Simulation summary

- Janus SnSSe (P3m1), at 1 GPa: LDA calculated smallest valence-to-conduction band gap at the same k-point 1.020 eV
- W3HfS4Se4 (P-6m2): GFN1-xTB (tight binding) calculated smallest valence-to-conduction band gap at the same k-point 0.577 eV
- Ba2ZrSnO6 (P4/mmm): GGA-PBEsol calculated smallest valence-to-conduction band gap at the same k-point 2.209 eV [experiment: BaZr0.5Sn0.5O3 (alloy, Pm-3m): band gap = 4.2 eV (UV-vis diffuse reflectance at room temperature)]
- WMoSe2Te2 (P-6m2): PBE+D3(BJ) calculated smallest valence-to-conduction band gap at the same k-point 0.542 eV
- HfSi6C7 (R3m): B3LYP calculated smallest valence-to-conduction band gap at the same k-point 2.457 eV
- Pb2SnTiO6 (I4/m), under biaxial strain of -1% in the (100) plane: LDA calculated smallest valence-to-conduction band gap at the same k-point 2.150 eV
- ScAsSe2Te, 2D sheet, lattice parameters set to ScSbSe2Te values: HSE (remark: doubtful: the step to a band edge, which was taken from another method's bands, may not hold here) calculated smallest valence-to-conduction band gap at the same k-point 1.817 eV
- cubic BaTiO3 (Pm-3m), [001], [110] shear strain component = +5.4%: GW (G0W0@PBE) calculated smallest valence-to-conduction band gap at the same k-point 2.872 eV [experiment: unstrained BaTiO3 (Pm-3m): band gap = 3.41 eV (thermal gap from high-temperature equilibrium conductivity (above 600 C), conductivity minimum vs PO2)]